DFT results

Formula & Symmetry & Case & measured & Theory & Result \\
\hline
GaAsHI & P3m1 & - & - & r2SCAN with independent particles and HSE06's gap & polarization anisotropy of the absorption onset 1.97 eV; independent-particle electronic dielectric constant 6.34; maximum theoretical power conversion efficiency (PCE) of a solar absorber layer 500 nm thick 28.4 %; optical absorption coefficient α at 589 nm 2.09 per μm \\
ordered Mg$_{0.5}$Cd$_{2.5}$As$_2$ & Ibca & - & - & r2SCAN with spin-orbit coupling & Rashba contribution to the spin texture at the conduction band edge (r2SCAN) 0.00 %; valley splitting at the valence band maximum (r2SCAN) 0.000 meV \\
intermetallic ScOs$_2$Ga & Fm$\bar{3}$m & - & - & r²SCAN & ρ 13.65 g/cc; ΔE vs. competing phases 327 meV per atom; cohesive energy 5.89 eV per atom; electronic DOS g(E$_F$) 1.06 per eV per atom \\
MgSc$_5$O$_8$ (magnesium scandium oxide) & F$\bar{4}$3m & - & - & phonons alone in r2SCAN, at 300 K & electronic mean free path ℓ at T = 300 K 6.2 nm \\
MoSeS & P-3m1 & - & MoSeS (Janus 1H monolayer, P3m1): optical gap 1.75 eV (monolayer, 77 K, photoluminescence) & HSE & calculated E$_{gap}$ 0.98 eV \\
MgAl$_{10}$O$_{16}$ (magnesium aluminum oxide) & R3m & - & - & r²SCAN & ρ 3.64 g/cc; ΔE vs. competing phases 30 meV per atom; cohesive energy 6.34 eV per atom \\
Nd$_2$Zn$_5$Ge$_3$ (neodymium zinc germanide) & P4mm & - & - & isotropic Eliashberg theory in r2SCAN & isotropic Eliashberg T$_c$ 2.3 K \\
Li3Ti3Ta2Co5Ge5 & R3m & - & - & r²SCAN & shear modulus of elasticity 105 GPa; modulus of elasticity 261 GPa \\
calcite-type GaBO$_3$ & R$\bar{3}$c & - & volume 8.53 Å³/atom (100 K, diffraction) & r2SCAN, at 300 K with vibrations & equilibrium volume at 300 K (r2SCAN + phonons) 8.67 A^3/atom \\
Tl$_2$ZnSiTe$_4$ & I$\bar{4}$2m & temperature: 600, bands: hse06, carriers: holes, doping: 19 & - & phonons at Γ and the response to a field (r2SCAN) & static dielectric constant used in AMSET 32.4; effective polar phonon frequency in energy units 8 meV \\
intermetallic Zr$_3$Zn & P4/nmm & - & - & r²SCAN & net spin moment 0.00 μ_B/atom \\
Hf(TeO$_3$)$_2$ & P2$_1$ & - & - & r2SCAN+rVV10 & shear modulus of elasticity 31 GPa; modulus of elasticity 73 GPa \\